First-principles data

crystal; space group; case; theory; remark; result; measured
Hf3Si3N8; Pm; -; DFT-PBEsol; -; CBM effective mass 0.65 m_0; -
trigonal magnesium cadmium zinc telluride MgCd2ZnTe4; P3m1; -; DFT-PBEsol; -; formation energy from the elements -0.5 eV per atom; -
rhombohedral Ge2SeTe; R-3m; -; MS2; -; calculated band gap 0.2 eV; -
monoclinic gallium aluminum phosphide Ga3Al2P5; Cm; -; DFT (LDA); -; calculated band gap 1.4 eV; -
hexagonal strontium titanium oxide SrTiO3; P6_3/mmc; -; DFT-PBE; -; calculated lowest direct bandgap 1.792 eV; SrTiO3 (cubic perovskite, Pm-3m): smallest direct gap = 3.75 eV
hexagonal palladium iridium nickel germanide Pd2IrNiGe2; P-6m2; -; PET-OMat-S (machine-learned potential); -; bulk elastic modulus 174 GPa; -
orthorhombic gallium aluminum nitride GaAlN2; Pna2_1; -; DFT-PBEsol; -; "calculated density 4.745 g/cm³; mean nearest-neighbor separation 1.904 Å; cell parameter a 5.449 Å; b-axis length 6.286 Å; c 5.096 Å; minimum Ga–neighbor distance d_min 1.947 Å"; -
trigonal Al6PAs2Sb3; P3m1; (0001) in-plane biaxial strain of +1.5%; DFT-PBEsol; -; "hole effective mass mh* harmonically averaged over directions 0.241 m_0; ΔE vs. the undeformed cell 4.566 meV/atom; mean in-plane normal stress in the tension-positive convention 1.896 GPa"; -
wurtzite BN; -; uniaxial [1-100] strain of +2.4%; DFT (LDA); -; "hole effective mass mh* harmonically averaged over directions 0.700 m_0; ΔE vs. the undeformed cell 9.764 meV/atom; uniaxial stress (tension positive) 21.97 GPa"; -
trigonal Ni-Cu-Sn compound Ni5Cu3Sn4; P3m1; -; SevenNet-0 (machine-learned potential); "doubtful: it relaxed to a cell whose proportions differ from the given one's by over 8%; without LO-TO splitting"; highest Γ-point phonon frequency 261 cm^-1; -
tetragonal scandium gallium aluminum nitride ScGaAl2N4; P-42m; (001) in-plane biaxial strain of +0.8%; B3LYP; -; calculated lowest direct bandgap 5.147 eV; -
ZnGa2PbO6; P-6m2; -; HSEsol; -; calculated band gap 0.0 eV; -
NiAs-type PtSn; P6_3/mmc; under uniaxial strain of -3% in the [11-20] direction, other dimensions fixed; optB88-vdW; without LO-TO splitting; highest Γ-point phonon frequency 176 cm^-1; -
tetragonal Y-Mn-Ir-Pb compound Y2MnIrPb2; P-4m2; -; PET-OMat-S (machine-learned potential); without LO-TO splitting; highest Γ-point phonon frequency 202 cm^-1; -
Ga3AlO6; Cm; at 8 GPa; PBE0@PBE; -; calculated band gap 5.3 eV; Al0.5Ga1.5O3 (alloy, monoclinic beta, C2/m): band gap = 5.15 eV (film, XPS energy loss onset)
InNbO4; C2/m; -; DFT-PBEsol; -; mean bond length between the In site and its 6 nearest neighbours 2.177 Å; -
tetragonal barium zirconium niobium oxide Ba3ZrNb2O9; P4/mmm; -; MACE-MPA-0 (machine-learned potential); -; bulk elastic modulus 154 GPa; -
trigonal In6PAs5; P3m1; (0001) in-plane biaxial strain of -2.4%; PET-OMAD-S (machine-learned potential); without LO-TO splitting; highest Γ-point phonon frequency 317 cm^-1; -
CaTlGaN2; Cm; -; PW91; doubtful: it includes the strain energy of another functional's geometry; formation energy from the elements -0.2 eV per atom; -
rhombohedral Al4C3; -; -; DFT (r2SCAN); -; hole effective mass mh* harmonically averaged over directions 0.725 m_0; -
trigonal In4Se3S; P3m1; -; PBE+D3(BJ); -; CBM effective mass 0.09 m_0; -
rhombohedral Ru-Co-Ga compound Ru3Co2Ga5; R-3m; -; DFT (LDA); doubtful; mean density of states in a window of roughly ±0.2 eV centred on EF 0.582 states/eV per atom; -
hexagonal MgZnGeSb2; P-6m2; -; WC; -; volume 26 Å³ per atom; -
IrRhAl2; P4/mmm; -; PET-OMat-S (machine-learned potential); -; volume 14 Å³ per atom; -
delta-VN; -; -; DFT (LDA); without LO-TO splitting; highest Γ-point phonon frequency 413 cm^-1; -
rhombohedral tantalum niobium carbide TaNb3C3; R3m; +1.5% (0001) biaxial strain, out-of-plane dimension fixed; DFT-PBE; -; "mean nearest-neighbor separation 2.217 Å; minimum distance from Ta to its nearest neighbors 2.162 Å; maximum distance from Ta to its first-shell neighbors 2.162 Å"; -
Cd3SeTe2; P-3m1; -; PBE+SOC; -; mean density of states in a window of roughly ±0.2 eV centred on EF 0.336 states/eV per atom; -
MnPtGe; P63/mmc; no spin; DFT (r2SCAN); doubtful; mean density of states in a window of roughly ±0.4 eV centred on EF 1.294 states/eV per atom; -
trigonal ScGe2SbTe5; P3m1; -; DFT (LDA); -; volume 27 Å³ per atom; -
trigonal lead germanide Pb3Ge13; P3m1; under an applied pressure of 1 GPa; SCAN; -; mean density of states in a window of roughly ±0.4 eV centred on EF 0.163 states/eV per atom; -
rhombohedral lanthanum yttrium aluminum oxide LaYAl2O6; R32; -; DFT-PBE; -; formation energy from the elements -3.2 eV per atom; -
Sr2SnTiO6; P4/mmm; -; SCAN; -; calculated band gap 2.3 eV; -